DFT results

## AlRu$_2$Nb (P4/mmm, No. 123), (110) face, 6.5 Å slab
DFT (PBEsol) results
WF: 4.50 eV

## ordered In$_{0.5}$Al$_{0.5}$Sb (P3m1, No. 156), (11-20) face, 11.2 Å slab
HSE06@PBE results
ionization potential (IP): 5.04 eV

## Ga4PAs3 (R3m), (11-20) surface, 10.1 Å film
DFT (PBEsol) results
electron affinity: 4.07 eV

## beta-Y$_2$Si$_2$O$_7$ (C2/m, No. 12), Sb-for-Si substitution (SbSi), substitution level 1/6
vdW-DF-C09 results
calculated widest DOS gap near the Fermi level E$_F$: 2.590 eV
calculated gap between the highest occupied and lowest unoccupied levels: 0.525 eV

## In$_4$P$_2$AsSb (P-42m, No. 111), Sn-for-Sb substitution (SnSb), substitution level 1/4
DFT (r2SCAN) results
remark: doubtful
substitutional energy: 1.22 eV

## Mg2PbO4 (Fd-3m)
SevenNet-l3i5 (machine-learned potential) results
longitudinal wave speed c$_L$ in a polycrystal: 5.253 km s⁻¹
aggregate shear-wave velocity V$_S$: 2.724 km s⁻¹
Debye temperature from elastic wave velocities: 391.6 K

## InN, (11-20) face, 10.6 Å slab
DFT (r2SCAN) results
ionization potential (IP): 5.47 eV

## hexagonal VSi$_2$, (0001) face, 8.4 Å slab
DFT (PBEsol) results
surface energy γ: 2.38 J/m2

## AlMn$_2$B$_2$ MAB phase
DFT (PBE) results
D(E) averaged from about 0.2 eV below to about 0.2 eV above E$_F$: 0.501 states/eV per atom
spin polarization around the Fermi energy: 31.49 %
maximum local spin moment: 0.393 Bohr magnetons
experiment: ordered moment = 0.71 μB (for Mn, at 1.6 K, by neutron diffraction)

## TaNbO5 (Pmc21), N substituting for O (site 1 of 5), 5% N
DFT (PBEsol) results
total magnetic moment per cell: 1 Bohr magnetons
maximum local spin moment: 0.664 Bohr magnetons

## CoIrSi$_2$ (P2$_1$, No. 4), (001) face, 13.9 Å slab
DFT (PBE) results
WF: 4.67 eV

## ZrNI (R-3m)
r2SCAN+rVV10 results
hole effective mass (harmonic mean over directions): 0.676 m_e

## zinc blende AlP, (110) face, 3.9 Å slab
HSEsol results
calculated minimum direct energy gap: 3.195 eV
experiment: bulk AlP (F-43m): smallest direct gap = 3.56 eV (300 K)

## LiMoC2 (R-3m)
DFT (r2SCAN) results
lattice parameter a: 3.090 Å
length of lattice vector c: 15.32 Å
volumetric mass density: 4.990 g/cm3
average nearest-neighbour interatomic distance: 2.151 Å
minimum interatomic distance: 2.103 Å

## AlInAsSb (R3m, No. 160), neutral antisite As on the Sb sublattice (AsSb), 28-atom supercell
DFT (PBE) results
average nearest-neighbor outward relaxation at the defect site: -0.144 Å
displacement d$_{max}$ of the most displaced host atom: 0.151 Å

## TiSSe (P3m1, No. 156), two-dimensional crystal, 5-layer-thick film
DFT (LDA) results
cleavage energy E$_{cl}$: 0.31 J/m2

## Si3GeN4O2 (P1)
DFT (PBEsol) results
B$_0$: 112 GPa

## ordered W$_{0.5}$Mo$_{0.5}$Se$_2$ (Pmma, No. 51), two-dimensional crystal, 2-layer-thick film
rev-vdW-DF2 results
calculated minimum direct energy gap: 1.325 eV
experiment: bulk W0.5Mo0.5Se2 (alloy, P63/mmc): smallest direct gap = 1.56 eV (optical absorption at room temperature)

## MoWS$_2$Se$_2$ (P-6m2, No. 187), Ga-for-W substitution (GaW), substitution level 1/4
PET-OMat-S+D3(BJ) (machine-learned potential) results
substitutional energy: 3.56 eV

## ZrNF (F-43m, No. 216), (110) face, 3.6 Å slab
hybrid DFT (HSE06) results
electron affinity: 1.67 eV

## HgCdSSe (P3m1, No. 156)
revPBE results
remark: doubtful: the gap is so narrow that the bands may be crossed or inverted
calculated minimum direct energy gap: 0.076 eV

## Al$_4$P$_2$AsSb (R3m, No. 160), (11-20) face, 4.1 Å slab
DFT (PBE) results
electron affinity: 3.71 eV

## Sb₄SSeTe₄ (Pm, no. 6), two-dimensional crystal, number of layers: 2
HSE06@PBE results
calculated band-gap energy: 0.66 eV

## wurtzite GaP (P63mc), (11-20) surface, 5.7 Å film
HSE06@PBE results
calculated minimum direct energy gap: 2.225 eV
experiment: GaP (P63mc): band gap = 2.19 eV (nanostructure, film, 10 K, photoluminescence excitation)

## Ba2FeNbO6 (P4/mmm), neutral Ba vacancy, 30-atom cell
DFT (r2SCAN) results
remark: not the ground state
D(E) averaged from about 0.4 eV below to about 0.4 eV above E$_F$: 0.067 states/eV per atom
spin polarization around the Fermi energy: 80.66 %
total magnetic moment per cell: 13 Bohr magnetons
maximum local spin moment: 3.451 Bohr magnetons

## Al2O3 (R3m), (11-20) surface, 7.5 Å film
DFT (PBEsol) results
surface energy γ: 1.66 J/m2
experiment: Al2O3 (phase not stated): mean surface energy = 0.905 J/m² (polycrystal)

## AlGa$_2$AsSb$_2$ (Imm2, No. 44)
WC results
remark: doubtful: it includes the strain energy of another functional's geometry
E$_f$: -0.19 eV per atom

## ordered W$_{0.75}$Mo$_{0.25}$ (Cmmm, No. 65), (010) face, 4.5 Å slab
WC results
D(E) averaged from about 0.2 eV below to about 0.2 eV above E$_F$: 0.973 states/eV per atom

## rock salt CaSe, (110) face, 10.5 Å slab
DFT (LDA) results
electron affinity: 2.93 eV
experiment: CaSe (Fm-3m): electron affinity = 2.32 eV (temperature dependence of conductivity and thermionic emission)

## beta-Ga$_2$O$_3$ (C2/m, No. 12), (100) face, 17.9 Å slab
revPBE+D3(BJ) results
electron affinity: 4.54 eV
experiment: electron affinity = 4 eV (single crystal, (100) face, photoemission spectroscopy)

## trigonal BaSi2 (P-3m1)
DFT (PBE) results
D(E) averaged from about 0.2 eV below to about 0.2 eV above E$_F$: 0.329 states/eV per atom

## zinc-blende SiGe (F-43m)
DFT (r2SCAN) results
VRH shear modulus G: 64.39 GPa
E$_{VRH}$: 154.2 GPa
second-order elastic constant C$_{11}$: 150.0 GPa
second-order elastic constant C$_{12}$: 52.37 GPa
second-order elastic constant C$_{44}$: 77.48 GPa
Poisson's ratio (Voigt–Reuss–Hill average): 0.197